DFT results

At the r2SCAN+rVV10 level, orthorhombic AlAuS$_2$ (Cmme) shows a theoretical band gap of 2.45 eV. At the r2SCAN level, tetragonal Mg$_7$Sc (I4/mmm) shows a theoretical band gap of 0.00 eV. At the r2SCAN level, tetragonal Zn$_3$Ti$_2$Zr (P4/mmm) shows a theoretical band gap of 0.00 eV. According to HSE06, tetragonal Ca$_2$SrBN$_3$ (P4/mmm) has a theoretical band gap of 0.91 eV. At the HSE06 level, tetragonal Y$_4$CON$_2$ (I4/mmm) shows a theoretical band gap of 0.00 eV. According to HSE06, orthorhombic NiLiN (Pmc2$_1$) has a theoretical band gap of 2.20 eV. According to HSE06, monoclinic C$_{42}$H$_{22}$N$_8$O$_2$ (C2) has a theoretical band gap of 1.41 eV. According to HSE06, cubic PbRa$_2$TeO$_6$ (Fm$\bar{3}$m) has a theoretical band gap of 2.76 eV. At the HSE06 level, monoclinic AgK$_4$Rb$_3$Br$_8$ (C2/m) shows a theoretical band gap of 4.22 eV. At the HSE06 level, trigonal In$_2$PtPd$_3$Te$_6$ (P$\bar{3}$m1) shows a theoretical band gap of 0.00 eV. According to HSE06, bonshtedtite (sodium iron carbonophosphate) has a theoretical band gap of 4.04 eV. At the r2SCAN level, tetragonal RhNiSi$_2$ (P4mm) shows a theoretical band gap of 0.00 eV. At the r2SCAN+rVV10 level, hexagonal TcOF$_4$ (P6$_3$/m) shows a theoretical band gap of 1.79 eV. According to HSE06, rhombohedral BiI3 (R-3) has a theoretical band gap of 3.08 eV. In experiments on BiI3 (R-3), the optical gap is 1.67 eV (rhombohedral R-3, single crystal). According to HSE06, Cs2BeVS4 (Fddd) has a theoretical band gap of 1.36 eV. At the HSE06 level, orthorhombic ordered Cu$_2$Br$_{0.5}$Cl$_{2.5}$ (Pmmn) shows a theoretical band gap of 0.30 eV.